DFT results

Y2C (space group P63/mmc) by HISS → calculated band gap Eg 0.00 eV [observed: Y2C (R-3m): band gap = 0 eV (metallic, no gap)]
Cd3Mg2S5 (space group R3m) by rVV10 → calculated band gap Eg 1.35 eV
GeSiC2 (space group R3m), +1% uniaxial strain along [0001] by PBEsol+D3(BJ) → calculated band gap Eg 0.27 eV
monoclinic CoC2N2S2 (space group C2/m, #12), under 0.5 GPa pressure by PBE0 (remark: doubtful: the run may have ended in a false, metastable or unconverged electronic or spin state) → calculated band gap Eg 2.46 eV [observed: CoC2N2S2 (C2/m) at ambient pressure: band gap = 3.2 eV (powder, diffuse reflectance)]
trigonal Cd2Al2Se3Te2 (space group P-3m1, #164) by r2SCAN+D3(BJ) → calculated band gap Eg 1.41 eV
LiAgCu (space group Imm2) by HSE06 → calculated band gap Eg 0.00 eV
Sr2BN2Br (space group R-3m) by HSE06 → calculated band gap Eg 3.40 eV
Ag2ZnSiS4 (space group Pmn21), -1% biaxial strain in the (001) plane by PBEsol+D3 → calculated band gap Eg 1.63 eV [observed: unstrained Ag2ZnSiS4 (Pc): optical gap = 3.28 eV]
CuAgSi2N2O2 (space group Pm) by HSE06 → calculated band gap Eg 2.25 eV
Na2TlInBr4 (space group P2/m), +1.5% uniaxial strain along [100] by LDA → calculated band gap Eg 2.20 eV
InBNP (space group P3m1), at 7.5 GPa by PBEsol → calculated band gap Eg 0.00 eV
Se2O (space group C2) by rVV10 (remark: doubtful: it relaxed to a cell whose proportions differ from the given one's by over 8%) → calculated band gap Eg 0.81 eV
tetragonal VGeP (space group P4/nmm, #129), at the lattice parameters of TaGeP by HSE06 → calculated band gap Eg 0.00 eV
orthorhombic TlPS3 (space group Immm, #71) by HSE06 → calculated band gap Eg 2.89 eV
trigonal scandium copper gallium oxide (ScCu2GaO4) (space group P-3m1, #164), (0001) plane strained biaxially by +2.25% by HSE06 → calculated band gap Eg 2.29 eV
tetragonal zirconium niobium selenide (ZrNbSe4) (space group I-4m2, #119), ε_[001] = -1%, uniaxial by HSE06 → calculated band gap Eg 0.00 eV
NaCl-type magnesium selenide by HSE06 → calculated band gap Eg 2.66 eV [observed: MgSe (zincblende, F-43m): band gap = 4.0 eV]
Li2BaCaSb2 (space group P-3m1) by PBEsol (remark: doubtful: it relaxed to a cell whose proportions differ from the given one's by over 8%) → calculated band gap Eg 0.24 eV
cubic intermetallic Sc3AlIr4 (space group Im-3m, #229) by PBEsol → calculated band gap Eg 0.00 eV
wurtzite zinc sulfide (space group P6_3mc, #186), under 4 GPa pressure by DD-r2SCANH → calculated band gap Eg 4.14 eV [observed: ZnS (2H, P63mc) at ambient pressure: band gap = 3.91 eV (2 K, gap at Gamma)]
ilmenite-type zinc metastannate (space group R-3, #148), (0001) plane strained biaxially by -1.5% by DD-r2SCANH → calculated band gap Eg 4.57 eV [observed: unstrained ZnSnO3 (R-3): band gap = 3.7 eV (powder, optical absorption)]
MoN2 (space group P63/mmc), at 5 GPa by MGGAC → calculated band gap Eg 1.25 eV
rhombohedral calcium cadmium selenide (CaCdSe2) (space group R-3m, #166), at the lattice parameters of CaMgSe2 by DD-PBE0 → calculated band gap Eg 2.63 eV
MgO (space group P63/m) by LDA → calculated band gap Eg 3.21 eV [observed: MgO (rock-salt, Fm-3m): band gap = 7.8 eV (approximate)]
cubic intermetallic FeNi7 (space group Fm-3m, #225) by PBEsol+SOC → calculated band gap Eg 0.00 eV
tetragonal intermetallic Ti4IrAg (space group P4/mmm, #123) by HISS → calculated band gap Eg 0.00 eV
AlGa3Se2S2 (space group Pm) by HSE06+D3 → calculated band gap Eg 2.26 eV
PtPd2 (space group P-3m1), +2% biaxial strain in the (0001) plane by HSE06 → calculated band gap Eg 0.00 eV
Sc2S (space group P-3m1), +2.4% uniaxial strain along [1-100] by PBEsol → calculated band gap Eg 0.00 eV
monoclinic aluminum selenide (Al2Se5) (space group C2/m, #12) by HSE06+D3(BJ) (remark: doubtful: the k-points may have missed a band edge, or a crossing of bands) → calculated band gap Eg 2.06 eV
La2GaAl2Ge (space group P-6m2), +0.5% biaxial strain in the (0001) plane by HISS+SOC → calculated band gap Eg 0.00 eV
ZrPtS3Te (space group P3m1), +0.5% biaxial strain in the (0001) plane by HSE06+D3(BJ) → calculated band gap Eg 0.29 eV